PBEsol run on ordered Hf0.5Zr0.5O2 [R-3m] finished: lowest ω_opt(Γ) (< 0 if imaginary) = 107.0 1/cm
SevenNet-0 (machine-learned potential) run on RuCoAl2 [P4/mmm] finished: average volume per atom = 12.7 Å³ per atom
LDA run on RhCo3Ni4Al8 [P4/mmm], -1.2% uniaxial strain along [001] finished: lattice parameter a = 2.845 Å, cell length c = 22.50 Å, density = 6.660 g cm⁻³, mean NN distance = 2.445 Å, shortest Ni nearest-neighbour distance = 2.448 Å, maximum first-shell bond length around nickel = 2.845 Å
MACE-MPA-0 (machine-learned potential) run on ZrTi3N4 [Pm-3m], +2% uniaxial strain along [001] finished: average volume per atom = 10.5 Å³ per atom
revPBE+D3(BJ) run on double perovskite Cs2NaBiI6 finished: computed minimum direct energy gap = 2.294 eV
PBE+D3(BJ) run on ordered ReS1.5Te0.5 [P3m1], using the W2S3Te cell parameters finished: DOS near EF (about ±0.2 eV) = 0.707 states/eV per atom, spin polarisation near the Fermi level = 16.74 %, highest spin moment of any atom = 0.444 μ_B
revTPSS run on TiWN [P3m1], uniaxially strained by +3% along [0001], zero transverse strain finished: DOS near EF (about ±0.2 eV) = 0.455 states/eV per atom, mean Fermi speed = 5.126 10⁵ m/s
PBE+D3(BJ) run on CdI2-type HfSe2, (0001) biaxial strain, ε∥ = -4.5%, ε⊥ = 0 finished: total energy per atom referenced to zero strain = 47.86 meV per atom, half-trace of the in-plane stress tensor (compression negative) = -7.211 GPa
PBE+D3(BJ) run on tetragonal rutile SnO2, uniaxial strain ∥ [001]: -0.8% finished: total energy per atom referenced to zero strain = 0.771 meV per atom, uniaxial stress (tension positive) = -2.426 GPa
WC run on Mn2CoNi [Pmmm], +2.25% biaxial strain in the (100) plane finished: DOS near EF (about ±0.4 eV) = 1.297 states/eV per atom, spin polarisation near the Fermi level = -18.51 %, highest spin moment of any atom = 2.653 μ_B
LDA run on ZnCdC2O6 [R-3] finished: harmonic mean of the directional hole effective masses = 1.695 m_0
LDA (VWN) run on SnZn5S6 [P3m1] finished: computed bandgap energy = 0.41 eV
LDA run on AgZn [Pm-3m], using the HfZn cell parameters (remark: without LO-TO splitting) finished: highest phonon wavenumber at q = 0 (without LO–TO splitting) = 108 1/cm
PET-MAD-S 1.6 (machine-learned potential) run on WReO6 [P4/mmm] finished: compression modulus = 240 GPa
PBEsol run on ordered InGa0.5Al0.5O3 [R3], (11-20) biaxial strain, ε∥ = +1.5%, ε⊥ = 0 finished: computed minimum direct energy gap = 2.053 eV
PET-OMat-S (machine-learned potential) run on Ag2BrI [R3m] finished: average volume per atom = 33.9 Å³ per atom
PBEsol run on Na6PBi [R-3m], +3.6% isotropic strain within the (0001) plane finished: strain component in the direction normal to (0001) = -0.407 %
r2SCAN+D3(BJ) run on BeIBr [Ima2], -2.4% biaxial strain in the (001) plane finished: total energy per atom referenced to zero strain = 2.967 meV per atom, half-trace of the in-plane stress tensor (compression negative) = -0.659 GPa
LDA run on Ba2PdO3 [Immm], +1.5% biaxial strain in the (001) plane finished: DOS near EF (about ±0.2 eV) = 0.166 states/eV per atom, total energy per atom referenced to zero strain = 5.303 meV per atom, half-trace of the in-plane stress tensor (compression negative) = 3.250 GPa
MACE-MPA-0 (machine-learned potential) run on PbGe2Te3 [Immm] finished: average volume per atom = 30.0 Å³ per atom
PET-OMat-S (machine-learned potential) run on Mn3AgN [P-4m2], -1% isotropic strain within the (001) plane (remark: doubtful) finished: total energy per atom referenced to zero strain = 1.403 meV per atom, half-trace of the in-plane stress tensor (compression negative) = -1.739 GPa
rigid-ion Morse (force field) run on ordered Sn0.25Ge0.25Si0.5O2 [Imm2], -1.2% isotropic strain within the (100) plane finished: average volume per atom = 9.4 Å³ per atom
PBEsol run on eta-AuSn4 [Ccce], (001) biaxial strain, ε∥ = -2.25%, ε⊥ = 0 finished: mean NN distance = 2.820 Å, shortest Sn nearest-neighbour distance = 2.820 Å, maximum first-shell bond length around tin = 2.966 Å
r2SCAN run on PbCrF5 [P21/c] finished: net magnetization = 0.00 μB per atom
MACE-MPA-0 (machine-learned potential) run on Cs2LaTa2O8 [P4/mmm], uniaxial strain ∥ [100]: +0.8% finished: average volume per atom = 18.1 Å³ per atom
GW (G0W0 from PBEsol) run on BaZnNF [P4/nmm] finished: computed minimum direct energy gap = 2.398 eV
PBE run on CaZn2N2 [P-3m1], using the SrZn2N2 cell parameters (remark: doubtful: the gap is so narrow that the bands may be inverted) finished: harmonic mean of the directional hole effective masses = 0.118 m_0
GW (G0W0 from PBE) run on CuAu-ordered Ga0.5Al0.5N [P-4m2], uniaxially strained by +3% along [001], zero transverse strain finished: computed bandgap energy = 3.79 eV
PBE run on Fe2Co2PtNi [P4mm], +2.4% isotropic strain within the (001) plane finished: net magnetization = 1.67 μB per atom
r2SCAN run on Sn2GeTe4Se2, sheet finished: enthalpy of formation = -0.10 eV/atom
HSE06@PBE run on β-Si3N4, initial structure: P63 finished: computed minimum direct energy gap = 5.993 eV [observed: Si3N4 (Fd-3m): band gap 5.05 eV]
PBE run on GeBiSbTe4, sheet, biaxial strain ε∥ = +2.4% finished: mean NN distance = 3.017 Å, height difference Δz between the highest and lowest atoms = 11.03 Å, shortest Ge nearest-neighbour distance = 2.867 Å, maximum first-shell bond length around germanium = 2.889 Å